Calculated properties

compound; space group; case; method; remark; result; measured
CeRu₂Si₂; I4/mmm; -; AM05; -; cell volume per atom 16 Å^3/atom; volume = 17.15 Å³/atom (diffraction)
SmCrO3; Pnma; -; rVV10; 4f levels left out; computed lowest direct bandgap 1.56 eV; -
calcite-type vanadium(III) borate; -; -; r2SCAN meta-GGA; -; computed energy gap 0.4 eV; -
fcc Ca; Fm-3m; -; revPBE; -; incompressibility 16 GPa; bulk modulus = 18.4 GPa (0 K)
CrAs; Pnma; -; DFT-LDA; -; incompressibility 174 GPa; -
HgF2; Fm-3m; -; LAK; -; cell volume per atom 15 Å^3/atom; volume = 14.17 Å³/atom (diffraction)
magnetite (triiron tetraoxide); Fd3̄m; -; HSE06+D3; D3 may have made this false; lattice parameter a 8.367 angstrom; a = 8.397 Å (magnetite (spinel))
β-sodium ferrite; -; -; vdW-DF2; -; computed energy gap 1.5 eV; -
CsCl-type caesium iodide; Pm3̄m; -; r2SCAN-L; -; E_f -1.7 eV atom⁻¹; formation enthalpy = -1.75 eV/atom (298 K)
TlPbI3; Cmcm; -; rVV10; -; computed lowest direct bandgap 1.93 eV; band gap = 2.3 eV
CInTi₂ MAX phase; -; -; HSEsol; -; incompressibility 152 GPa; bulk modulus = 148 GPa (MAX phase)
K₄Nb₂S₁₁; Pca2₁; on the r2SCAN+rVV10 structure; r2SCANh; -; computed energy gap 2.2 eV; -